With rev-vdW-DF2, we obtain for FeSe (iron selenide) (space group Cmme, no. 67) ((001) in-plane biaxial strain of +2.4%) a volume per atom of 18.8 A^3/atom. Measurements on unstrained FeSe (P4/nmm) find a volume of 19.66 Å³/atom (295 K, diffraction). Calculations on GaAlPSb (space group R3m, no. 160) ((0001) in-plane biaxial strain of -1.5%) with rSCAN (remark: doubtful) yield an average DOS within approximately ±0.2 eV of the Fermi level of 0.014 states/eV per atom. With DFT-PBEsol, we obtain for AgScBi2O7 (space group I-4m2) (at 2.5 GPa) a lattice constant a of 3.986 angstrom, a cell parameter along the c axis of 20.32 angstrom, a crystallographic density D$_x$ of 7.024 g/cc and a mean nearest-neighbor separation of 2.121 angstrom. With DFT-PBEsol, we obtain for Cs$_2$Tl$_2$BrCl$_5$ (space group I4mm, no. 107) an effective mass of electrons of 0.26 m_e. With PBE+U, we obtain for TiVO$_4$ (titanium vanadium oxide) (space group I$\bar{4}$m2, no. 119) (uniaxial strain ∥ [001]: -0.5%) an average DOS within approximately ±0.2 eV of the Fermi level of 0.608 states/eV per atom, a spin polarization near the Fermi level of 100 % and a maximum site-projected spin moment of 1.129 Bohr magnetons. Calculations on Sn$_3$C$_2$Ge (space group I$\bar{4}$m2, no. 119) (uniaxial strain ∥ [110]: -1%) with PET-OMAD-S (machine-learned potential) yield an elastic strain energy of 0.549 meV/atom and a uniaxial normal stress (compression negative) of -0.904 GPa. Calculations on SnSi$_2$Ge$_3$ (space group Imm2, no. 44) (uniaxial strain ∥ [010]: -3%) with GFN1-xTB (tight binding) yield an elastic strain energy of 6.960 meV/atom and a uniaxial normal stress (compression negative) of -3.072 GPa. Calculations on a sheet of HgGeTe$_2$ with DFT-HSE06 yield a theoretical energy band gap of 0.19 eV. With DFT-PBE, we obtain for HfZr4CN4 (space group R3m) an average DOS within approximately ±0.2 eV of the Fermi level of 0.316 states/eV per atom. With optB88-vdW, we obtain for beta-HfNCl ((0001) in-plane biaxial strain of +1.5%) a volume per atom of 17.2 A^3/atom. With DFT-PBEsol, we obtain for TaZr$_2$TiO$_8$ (tantalum zirconium titanium oxide) (space group C2/m, no. 12) a maximum site-projected spin moment of 0.498 Bohr magnetons. Calculations on SrRuO3 (space group Cmcm) (at 5 GPa) with DFT-PBEsol yield a volume per atom of 11.5 A^3/atom. In the lab, SrRuO3 (Pnma) at ambient pressure shows a volume of 12.08 Å³/atom (diffraction).